Computed values

With HSE06@PBE, we obtain for elpasolite Cs2AgInCl6 a computed minimum direct band gap of 2.378 eV. With DFT-r2SCAN, we obtain for K2NiF4-type K2MnF4 (-1.5% axial strain in the [110] direction) a magnetic moment of 0.00 μB per atom. Calculations on ZrTaTi2Si4 (Pmmm) (-3.6% biaxial strain in the (100) plane) with DFT-PBEsol yield a computed E_gap of 0.00 eV. Calculations on Y2TaNbO8 (P2, monoclinic) (external pressure of 12 GPa) with GLLB-SC yield a hole conductivity effective mass (directional harmonic mean) of 2.190 mₑ. With GLLB-SC, we obtain for LiBiZr2Se6 (Pmm2, orthorhombic) (external pressure of 1.5 GPa) a computed E_gap of 1.14 eV. With revTPSS, we obtain for MnCoS (F-43m, cubic) a N(E) within ~0.2 eV of EF of 0.652 states/eV per atom, an average band velocity magnitude at EF of 2.426 10⁵ m/s, a spin polarization ratio near the Fermi energy of 99.50 % and a largest on-site spin moment of 3.441 μB. When Ge2SeS (alloy, Pnma) is measured, the band gap is 1.38 eV (polarised absorption and photoreflectance). Calculations on Ge2SeS (Pmc21) with GW (G0W0@PBEsol) yield a computed E_gap of 1.19 eV. With DFT-PBE, we obtain for La2TiMnS6 (Fm-3m, cubic) (remark: doubtful) a spin polarization ratio near the Fermi energy of -19.62 %. Calculations on NaMnH3 (Pm-3m, cubic) ((111) in-plane biaxial strain of +0.75%) with SevenNet-0 (machine-learned potential) (remark: not the ground state) yield a strain energy Es of 0.293 meV atom⁻¹ and a ⟨σ∥⟩ (tension positive) of 0.685 GPa. With DFT (LDA), we obtain for MgZn2S3 (P3m1, trigonal) ((0001) in-plane biaxial strain of +3%) an average volume per atom of 20.3 Å³ per atom. Calculations on ScInGa2O6 (R3, rhombohedral) (R3-ordered, unlike-pair fraction 54%) with DFT-PBEsol yield a unit-cell parameter a of 5.218 Å, a lattice constant c of 13.91 Å, a density of 6.001 g/cc and a mean nearest-neighbour (NN) spacing of 2.005 Å. As measured, Pr2CuO4 (I4/mmm) has an ordered moment of 0.4 μB (for Cu, neutron diffraction). Calculations on Pr2CuO4 (I4/mmm) with revTPSS yield a N(E) within ~0.2 eV of EF of 1.027 states/eV per atom, a spin polarization ratio near the Fermi energy of 92.74 % and a largest on-site spin moment of 1.701 μB. With non-SCC DFTB (tight binding), we obtain for 24R-SiC (R3m) (+2.4% uniaxial strain along [1-100], other dimensions held) a strain energy Es of 7.819 meV atom⁻¹ and a σ (uniaxial, tension positive) of 9.181 GPa. Calculations on Mn2Ni4InSb (R-3m, rhombohedral) ((0001) in-plane biaxial strain of -0.5%) with PET-OMat-S (machine-learned potential) yield a strain energy Es of 0.566 meV atom⁻¹ and a ⟨σ∥⟩ (tension positive) of -1.323 GPa. With DFT-PBE, we obtain for CuAu-ordered InGaP2 (P-4m2, tetragonal) (remark: doubtful) a static k value of 14.6. When LaRu3Si2 (P63/m) is measured, the volume is 16.55 Å³/atom (diffraction). With DFT-PBEsol, we obtain for LaRu3Si2 (P6/mmm, hexagonal) an average volume per atom of 16.3 Å³ per atom. With DFT-r2SCAN, we obtain for HfTi7N8 (P2/m) (-0.5% biaxial strain in the (100) plane) an average volume per atom of 9.7 Å³ per atom. With optB88-vdW, we obtain for WMoSi4 (Cmme, orthorhombic) (+2% biaxial strain in (010), no Poisson relaxation) a N(E) within ~0.4 eV of EF of 0.137 states/eV per atom, a strain energy Es of 15.95 meV atom⁻¹ and a ⟨σ∥⟩ (tension positive) of 8.866 GPa. With SCAN, we obtain for TaTiRu3Co3 (P4mm) (-2% biaxial strain in the (001) plane) a computed E_gap of 0.00 eV. Calculations on NbW5 (Cmmm) with PET-OMAD-S (machine-learned potential) yield an enthalpy of formation of -0.03 eV per atom. Calculations on Mn3Co3GaGe (P4mm) (-1% uniaxial strain along [001]) with DFT-PBEsol yield a computed E_gap of 0.00 eV. With DFT-PBEsol, we obtain for Ta3W3N4 (P4mm, tetragonal) an enthalpy of formation of -0.80 eV per atom. Calculations on In2AsSb (P3m1) with WC (remark: without LO-TO splitting) yield an ω_max(Γ) of 207 cm-1. Calculations on CdZnS2 (F-43m) with DFT-PBE yield a total energy with respect to the P-4m2-ordered phase of 15.15 meV atom⁻¹. Calculations on PbSnMgS3 (I4mm) with DFT-PBEsol yield a hole conductivity effective mass (directional harmonic mean) of 0.185 mₑ. With PET-OMAD-S+D3(BJ) (machine-learned potential), we obtain for WMoS2Te2 (P-6m2, hexagonal) (-0.5% axial strain in the [0001] direction) a minimum optical phonon frequency ω_min at the Γ point (imaginary modes negative) of 39.00 cm-1. With DFT-PBEsol, we obtain for IrRh2Al3 (C2/m, monoclinic) ((001) in-plane biaxial strain of -2.4%) (remark: doubtful) a strain energy Es of 22.41 meV atom⁻¹. With DFT-PBEsol, we obtain for TiSi (Cmmm) (+4.5% biaxial strain in the (010) plane) a N(E) within ~0.2 eV of EF of 0.491 states/eV per atom, a strain energy Es of 22.00 meV atom⁻¹ and a ⟨σ∥⟩ (tension positive) of 3.909 GPa. With rVV10, we obtain for Al3B4N7 (Cm) (at 4 GPa) a hole conductivity effective mass (directional harmonic mean) of 1.223 mₑ. Calculations on Sn2SSe3 (P-3m1) (+0.5% biaxial strain in the (0001) plane) with GLLB-SC yield a computed E_gap of 1.43 eV. Calculations on YScAlN3 (Imm2, orthorhombic) (+1.2% axial strain in the [001] direction) with DFT-r2SCAN yield a unit-cell parameter a of 3.149 Å, a unit cell dimension b of 4.639 Å, a lattice constant c of 9.614 Å, a density of 4.797 g/cc, a mean nearest-neighbour (NN) spacing of 2.166 Å and a shortest center-to-vertex distance in the Y coordination polyhedron of 2.318 Å. With DFT-PBE, we obtain for PbRuO3Se (Amm2, orthorhombic) (constrained to the PbRuO3S lattice) a computed E_gap of 0.00 eV.